Simulation summary

NbSn3S8, sheet
functional: r2SCAN meta-GGA
remark: doubtful: the cell and its end members may not have kept one structure
mixing enthalpy ΔH$_{mix}$ with respect to SnS$_2$ and NbS$_2$ in the same 2D structure: 60.93 meV/atom

HfTiSi$_4$ (hafnium titanium silicide) (space group #22), (110) surface, t$_{film}$ = 6.3 Å
functional: AM05
remark: doubtful: it includes the strain energy of another functional's geometry
surface energy σ: 2.5 J m⁻²

WCrO6 (space group Pm)
functional: r2SCAN+rVV10
remark: doubtful
mean atomic volume: 12 Å3/atom

InGaSe$_2$ (indium gallium selenide) (space group #31), two-dimensional crystal, thickness 1 layer
functional: PBE+D3(BJ)
EA: 4.2 eV

AlIn$_3$GaP$_3$As$_2$ (space group #6)
functional: DFT (PBE)
remark: doubtful: it includes the strain energy of another functional's geometry
E$_{form}$: -0.3 eV per atom

FeMoSi2 (space group P21)
functional: DFT (PBE)
remark: doubtful: it includes the strain energy of another functional's geometry
E$_{form}$: -0.3 eV per atom

TiPdSi$_2$ (titanium palladium silicide) (space group #26), (010) surface, t$_{film}$ = 14.3 Å
functional: WC
remark: doubtful: it includes the strain energy of another functional's geometry
surface energy σ: 1.6 J m⁻²

H4NBr (space group P-43m), (110) surface, 8.4 Å film
functional: TPSS
remark: doubtful: it includes the strain energy of another functional's geometry
surface energy σ: 0.1 J m⁻²

MnSSe (space group P2/m), sheet, 1 layer
functional: rev-vdW-DF2
mean nearest-neighbor separation: 2.360 angstrom
thickness d from the bottommost to the topmost atom: 3.052 angstrom
cell length a: 3.302 angstrom
unit-cell edge length b: 5.791 angstrom

alpha-Sr, La$_{Sr}$ center, doped with 12.5% lanthanum
functional: DFT (PBEsol)
largest local spin magnetic moment μ$_{spin}$: 0.211 μB

CoCu (space group P-6m2), (11-20) surface, 5.0 Å film
functional: EAM (force field)
surface energy σ: 2.0 J m⁻²

Ni-Fe compound Ni$_3$Fe (space group #139), (100) surface, t$_{film}$ = 5.2 Å
functional: DFT (PBEsol)
net magnetic moment μ: 1.2 μ_B/atom

Bi$_4$AsTe$_4$Cl (space group #12), two-dimensional crystal, thickness 1 layer
functional: PBE+D3(BJ)
ionization potential (IP): 4.9 eV

Co2NiCu (space group I4/mmm), (100) surface, 6.9 Å film
functional: DFT (PBEsol)
average DOS within approximately ±0.2 eV of the Fermi level: 1.333 states/eV per atom
spin polarization P close to the Fermi level: -72.45 %
largest local spin magnetic moment μ$_{spin}$: 1.840 μB

TaNbN$_2$ (tantalum niobium nitride) (space group #36), (110) surface, t$_{film}$ = 8.2 Å
functional: vdW-DF-cx
ionization potential (IP): 2.9 eV

NiAl2 (space group Immm), (001) surface, 16.0 Å film
functional: r2SCAN meta-GGA
work function φ: 4.2 eV

cerussite (PbCO$_3$) (space group #62), (010) surface, t$_{film}$ = 5.2 Å
functional: WC
surface energy σ: 0.5 J m⁻²

Ga2PSb (space group Pmn21), (100) surface, 8.3 Å film
functional: DFT-LDA
ionization potential (IP): 5.2 eV

K$_2$SnTe$_3$ (potassium tin telluride) (space group #64)
functional: DFT (PBE)
mean atomic volume: 38 Å3/atom
experimental value: volume 36.01 Å³/atom (170 K, diffraction)

ZrSnS$_2$Se$_2$ (space group #10), two-dimensional crystal, thickness 1 layer
functional: optB86b-vdW
remark: doubtful
average DOS within approximately ±0.2 eV of the Fermi level: 0.139 states/eV per atom

wurtzite GaN (space group P63mc), neutral Ga-on-N antisite, under +0.75% of biaxial strain in the (0001) plane, 36-atom cell
functional: HSEsol
theoretical widest gap in the density of states around E$_F$: 0.976 eV
theoretical E$_{LUMO}$ − E$_{HOMO}$: 0.283 eV
net spin magnetization integrated over the cell: 2 μB
largest local spin magnetic moment μ$_{spin}$: 0.232 μB
experimental value: undoped GaN (P63mc): band gap 3.36 eV (300 K, direct)

tausonite (SrTiO$_3$), Ti$_{Sr}$[0] center, vs. pure elements, 35 atoms/cell
functional: SevenNet-0 (machine-learned potential)
remark: doubtful: the cell's symmetry or starting geometry may have kept it from a lower structure
formation energy E$_f$: 4.5 eV

SnS$_2$ (tin sulfide), two-dimensional crystal
functional: PBE0@PBE
ionization potential (IP): 7.7 eV

orthorhombic TlI, two-dimensional crystal, thickness of 2 layers
functional: HSE06@PBE
EA: 2.6 eV
experimental value: TlI (Cmcm): electron affinity 3 eV (p-type)